1. Mg5Cd3Hf4O16 [C2, no. 5]: a hybrid's calculation of manganese's light (HSE06 ΔSCF on r²SCAN+U's structure, scaled to measurement) luminescence energy of divalent manganese 2.44 eV
2. Pa3GeSe2 [Immm, no. 71]: r²SCAN+D4 ρ_calc 10.71 g cm⁻³, formation energy ΔE_cp relative to the most competing phases 8 meV atom⁻¹, N(E_F) 1.22 per eV per atom
3. Pd2S3 [Pmmn, no. 59]: r²SCAN+rVV10 net magnetization 0.00 μB/atom
4. ReIrPt [Pnma]: r²SCAN+rVV10 bulk modulus B 346 GPa
5. K2MgTiO4 [I-4, no. 82]: HSE06 heat of formation -2.56 eV atom⁻¹
6. Ba3MgCdAs2Se2 [R3m, no. 160]: r²SCAN+rVV10 ρ_calc 5.11 g cm⁻³, formation energy ΔE_cp relative to the most competing phases 7 meV atom⁻¹, cohesion energy 3.98 eV atom⁻¹
7. Pd5Se4 [C2/m, no. 12]: r2SCAN net magnetization 0.00 μB/atom
8. Mg5Ta4O15 [P1]: HSE06 computed min. direct gap 5.39 eV
9. Na2Ca6Mn8H3Si15BO45 [P1, no. 1]: r²SCAN+U bulk modulus B 87 GPa
10. Pd5GaAs [P4/mmm]: r2SCAN ρ_calc 10.42 g cm⁻³, formation energy ΔE_cp relative to the most competing phases -17 meV atom⁻¹, cohesion energy 4.25 eV atom⁻¹, N(E_F) 0.12 per eV per atom
11. niobium trichloride (NbCl3) [Amm2, no. 38]: r²SCAN+rVV10 (remark: the magnetic order is undecided) net magnetization 0.00 μB/atom
12. Zr4MoGe3(001) [I4/mcm, no. 140]: LDA electron work function 4.06 eV
13. NiZrTe [P4/nmm]: r2SCAN heat of formation -0.51 eV atom⁻¹
14. Co3Pd [P63/mmc, no. 194]: r2SCAN mean atomic volume 11.9 Å³/atom
15. Sc4Pt12Be [Im-3m, no. 229]: r2SCAN mean atomic volume 15.5 Å³/atom
16. NiGeO3 [R-3]: r²SCAN+U mean atomic volume 9.6 Å³/atom